DFT results

According to MACE-MPA-0 (machine-learned potential), P substituting for N in Hf3Zr2C4N (space group R-3m) (1 in 4) has a substitution energy of 2.39 eV. At the r²SCAN+D3(BJ) level, a neutral S interstitial in Rb2Pt3S4 (space group Fmmm) (36-atom cell, from the pure elements) shows a formation energy of 0.47 eV. According to DFT-HSE06, the (010) surface plane of Ba₃Pd₂Cu₂ (space group C2/m) (film thickness 4.4 Å) has a calculated band gap of 0.00 eV. At the DFT-r2SCAN level, the (001) surface plane of Ta₅Sb₄ (space group I4/m) (film thickness 7.0 Å) shows a density of states within about 0.2 eV of the Fermi level of 0.748 states/eV per atom. At the r²SCAN+rVV10 level, Br substituting for Te in NbMoSe2Te2 (space group P-6m2) (1 in 8) (remark: doubtful: the cells may differ in a second way, such as a distortion that only some of them made, so their differences needn't come from the stated change) shows a density of states within about 0.4 eV of the Fermi level of 0.368 states/eV per atom. At the PBEsol+D3(BJ) level, ordered GaAlTe₂.₅Se₀.₅ (space group P1) (remark: doubtful: it includes the strain energy of another functional's geometry) shows an energy of mixing from GaAlTe3 and GaAlSe3 in the Cc structure of 0.682 meV/atom. At the DFT (LDA) level, a neutral Hᵢ center in La₂Sc₂In₂O (space group I4/mmm) (supercell size: 35 atoms) shows a density of states within about 0.4 eV of the Fermi level of 0.612 states/eV per atom. At the DFT-r2SCAN level, a Ni_Cu center (site 2 of 2) in kesterite copper zinc germanium sulfide (doped with 12.5% nickel) shows a calculated widest gap near the Fermi level of 0.469 eV and a calculated gap between filled and empty levels of 0.469 eV. Experiment gives undoped Cu2ZnGeS4 (I-4) a band gap of 2.11 eV (10 K, optical transmission).